formula, symmetry, system, method, remark, result, expt.
In2Al5P7, Cm, "neutral In vacancy (site 1 of 2), 42-atom cell, from the pure elements", AM05, doubtful: it includes the strain energy of another functional's geometry, defect formation enthalpy ΔH_f 4.0 eV, -
thortveitite (Sc2Si2O7), C2/m, "(110) surface, 10.3 Å film", DFT-PBE, -, surface energy γ 0.8 J/m^2, -
GeSiO4, Cc, "(010) surface, 13.3 Å film", HSE06@PBE, -, valence band maximum below the vacuum level 8.9 eV, -
ordered Sn₀.₂₅Ge₀.₇₅Se, #6, -, DFT-PBE, -, computed largest energy gap near the Fermi level 0.594 eV; computed energy separation between the highest filled and lowest empty states 0.594 eV, -
hcp iridium, #194, "(10-10) surface plane, 7.1 Å thick film", WC, doubtful: it includes the strain energy of another functional's geometry, surface energy γ 2.6 J/m^2, -
C₂TiV, #123, "(110) surface plane, 16.8 Å thick film", DFT (LDA), doubtful: it includes the strain energy of another functional's geometry, surface energy γ 1.7 J/m^2, -
CV₂, -, "(10-10)-oriented film, ~10 Å thick, outermost V replaced by Nb", DFT-PBEsol, -, total magnetic moment per atom 0.0 μB per atom, -
cadmium oxide, #225, "(001) surface plane, 14.1 Å thick film", SevenNet-l3i5 (machine-learned potential), -, surface energy γ 0.5 J/m^2, "CdO (Fm-3m): mean surface energy 0.5 J/m² (rough surface enthalpy from heat of dissolution of powder, heat of solution calorimetry)"
Co₃Ni₃Sb₂, #99, "Cu_Ni center (next to 4 Co, 4 Ni and 4 Sb), dopant: Cu, 8.33%", DFT-PBEsol, -, density of electronic states g(E) within roughly 0.4 eV on either side of the Fermi level 0.866 states/eV per atom; total spin magnetic moment of the cell 4.445 μB; largest atomic spin magnetic moment 0.678 μB, -
C₂Mo₂NbTa, #156, "N_C center (next to 6 Mo), dopant: N, 8.33%", DFT (LDA), -, density of electronic states g(E) within roughly 0.4 eV on either side of the Fermi level 0.415 states/eV per atom, -
AgIn2, P-3m1, "(10-11) surface, 8.1 Å film", DFT-PBE, -, work function 3.9 eV, -
diamond cubic Si, Fd-3m, -, DFT-PBE, -, Γ-point frequency of the computational cell's topmost phonon branch 502.4 cm⁻¹, -
NbWSi4, Cmmm, "(010) surface, 16.1 Å film", DFT-PBE, -, work function 4.3 eV, -
Mg₅O₆Zn, #157, "(10-10) surface plane, 9.9 Å thick film", DFT-PBE, -, E_vac − E_CBM 2.8 eV, -
Al₁₁NiTi₄, #99, -, DFT-PBE, -, unit-cell edge length a 3.898 Å; c 16.32 Å, -
bismuth oxyselenide, #139, -, r²SCANh, -, computed largest energy gap near the Fermi level 1.372 eV; computed energy separation between the highest filled and lowest empty states 1.372 eV, -
In₃P₂Sb, #119, "(100) surface plane, 8.6 Å thick film", DFT-HSE06, -, E_vac − E_CBM 3.7 eV, -
BiK₃O₃, #198, "As_Bi center, sublattice concentration 1/4", DFT-PBEsol, -, substitutional energy -1.3 eV, -
As₂Ga₃P, #44, "(100) surface plane, 3.9 Å thick film", DFT-r2SCAN, -, valence band maximum below the vacuum level 5.6 eV, -
GeSbScTe₄, #160, "freestanding sheet, 1-layer", RPBE, doubtful, E_vac − E_CBM 4.3 eV, -
Hg₂SeTe₂Zn, #119, "(100) surface plane, 6.7 Å thick film", DFT-PBE, -, E_vac − E_CBM 4.3 eV, -
C₅HfNb₂Ta₂, #44, -, PW91, -, ΔH_f -0.8 eV per atom, -
AlAs₃In₂, #156, "(11-20) surface plane, 6.4 Å thick film", DFT (LDA), -, computed minimum direct energy gap 0.709 eV, -
SSeW, #164, "As_S center, sublattice concentration 1/8", optB88-vdW, doubtful: it includes the strain energy of another functional's geometry, substitutional energy 2.1 eV, -
cubic strontium titanate, #221, "vanadium replacing titanium, dopant: V, 12.5%", DFT (LDA), doubtful, total spin magnetic moment of the cell 0.333 μB; largest atomic spin magnetic moment 0.264 μB, -
rock salt indium nitride, -, -, DFT-PBEsol, -, volume 13 Å3/atom, InN (P63mc): volume 15.39 Å³/atom (diffraction)
CaGa₂Sb₂, #166, "(11-20) surface plane, 4.4 Å thick film", rSCAN, -, E_vac − E_CBM 3.5 eV, -
CGe₂Si₃, #156, "(11-20) surface plane, 5.4 Å thick film", DFT-PBEsol, -, surface energy γ 0.8 J/m^2, -
InAlPAs, Pm, -, SCAN, -, computed VBM–CBM gap 1.4 eV, -
Ge₂Mg₃N₈Si₂Sn, #1, -, DFT-PBE, doubtful: the cell and its end members may not have kept one structure, mixing energy relative to Mg₂GeSiN₄ and Sn₂GeSiN₄ in the Pc structure 91.21 meV/atom, -
NbSnS4, P2/m, "sheet, 3 layers", PBE+D3(BJ), -, density of electronic states g(E) within roughly 0.2 eV on either side of the Fermi level 0.439 states/eV per atom, -
Ti3CoPd2Ge3, Amm2, "(110) surface, 5.3 Å film", DFT-PBE, -, computed VBM–CBM gap 0.0 eV, -